Crystal, Symmetry, System, Theory, Result, measured
ZrO2, Pca21, +1.5% uniaxial strain along [001], GGA-PBE, lattice parameter along the a axis 5.311 Å; lattice parameter b 5.077 Å; length of lattice vector c 5.205 Å; crystallographic density D_x 5.831 g/cm^3; ⟨d_NN⟩ 2.077 Å; minimum first-shell coordination distance d_min of Zr 2.044 Å, "ZrO2 (Pca21): a = 5.26, b = 5.068, c = 5.077 Å (diffraction, on the paper's own axes); unstrained ZrO2 (monoclinic, P21/c): density = 5.89 g/cm³ (298 K)"
Mn3SnN, R-3m, external pressure of 12 GPa, GGA-PBE, lattice parameter along the a axis 5.349 Å; length of lattice vector c 6.793 Å; crystallographic density D_x 8.806 g/cm^3; ⟨d_NN⟩ 2.067 Å; minimum first-shell coordination distance d_min of N 1.915 Å; longest N–neighbour distance in the first coordination sphere 1.915 Å, -
HfZr4V2N7, Cm, -, GGA-PBEsol, lattice parameter along the a axis 10.37 Å; lattice parameter b 3.128 Å; length of lattice vector c 9.419 Å; crystallographic density D_x 8.124 g/cm^3; ⟨d_NN⟩ 2.147 Å; cell angle beta (conventional cell) 96.11 °, -
In3AlP2As2, R3m, -, GGA-PBE, lattice parameter along the a axis 4.212 Å; length of lattice vector c 41.29 Å; crystallographic density D_x 4.580 g/cm^3; ⟨d_NN⟩ 2.546 Å, -
Sc2InGaSe6, R3, under biaxial strain of +1% in the (0001) plane, r²SCAN, lattice parameter along the a axis 6.836 Å; length of lattice vector c 18.12 Å; crystallographic density D_x 5.083 g/cm^3; ⟨d_NN⟩ 2.628 Å; minimum first-shell coordination distance d_min of In 2.677 Å; longest In–neighbour distance in the first coordination sphere 2.930 Å, -
HfMoN2, P-6m2, -1% biaxial strain in the (0001) plane, GGA-PBE, lattice parameter along the a axis 2.975 Å; length of lattice vector c 5.612 Å; crystallographic density D_x 11.68 g/cm^3; ⟨d_NN⟩ 2.194 Å; minimum first-shell coordination distance d_min of Hf 2.268 Å; longest Hf–neighbour distance in the first coordination sphere 2.268 Å, -
Si2CO6, C2, -2% axial strain in the [010] direction, GGA-PBE, lattice parameter along the a axis 7.691 Å; lattice parameter b 4.782 Å; length of lattice vector c 5.180 Å; crystallographic density D_x 2.862 g/cm^3; ⟨d_NN⟩ 1.493 Å; minimum first-shell coordination distance d_min of O 1.395 Å, -
MgCdSn2O6, R3, -, GGA-PBE, lattice parameter along the a axis 5.455 Å; length of lattice vector c 14.65 Å; crystallographic density D_x 6.205 g/cm^3; ⟨d_NN⟩ 2.094 Å; minimum first-shell coordination distance d_min of Sn 2.069 Å; longest Sn–neighbour distance in the first coordination sphere 2.153 Å, -